{"formula": "Ca2IrB", "sg": "R3m", "xc": "r2SCAN+rVV10", "net moment [μB/atom]": 0.00}
{"formula": "CuAu-ordered InGaSb2", "sg": "P-4m2", "case": "Cd_In", "xc": "the study of a defect (r2SCAN+rVV10, against HSE06's band edges)", "defect's formation energy in mid-gap, under the growth that favours it [eV]": 0.26}
{"formula": "BaZnOS", "sg": "P63mc", "xc": "HSE06", "calculated least direct gap [eV]": 3.62, "calculated band gap with spin-orbit coupling [eV]": 3.59, "measured": "BaZnOS (Cmcm): band gap = 3.9 eV (powder, diffuse reflectance)"}
{"formula": "Mg2Ga(10-10) slab", "sg": "P-62c", "xc": "the study of adsorption in HSE06+D4 (starting from r2SCAN's structures)", "adsorption energy of Cl by HSE06+D4 [eV]": -2.309}
{"formula": "ZnSbO2Cl(1 0 0) slab", "sg": "P21/m", "xc": "r2SCAN+rVV10", "semilocal electron affinity [eV]": 4.13, "semilocal ionisation energy [eV]": 7.28}
{"formula": "MgNb2O6", "sg": "P21/c", "case": "(101) surface", "xc": "r2SCAN", "adsorption energy of whole H2 in r2SCAN [eV]": -0.25}
{"formula": "NaAuTe", "sg": "F-43m", "case": "spin polarization neglected", "xc": "r2SCAN+rVV10", "energy of formation [eV/atom]": -0.41}
{"formula": "SrV2O6", "sg": "Pnma", "xc": "HSE06", "energy of formation [eV/atom]": -2.66}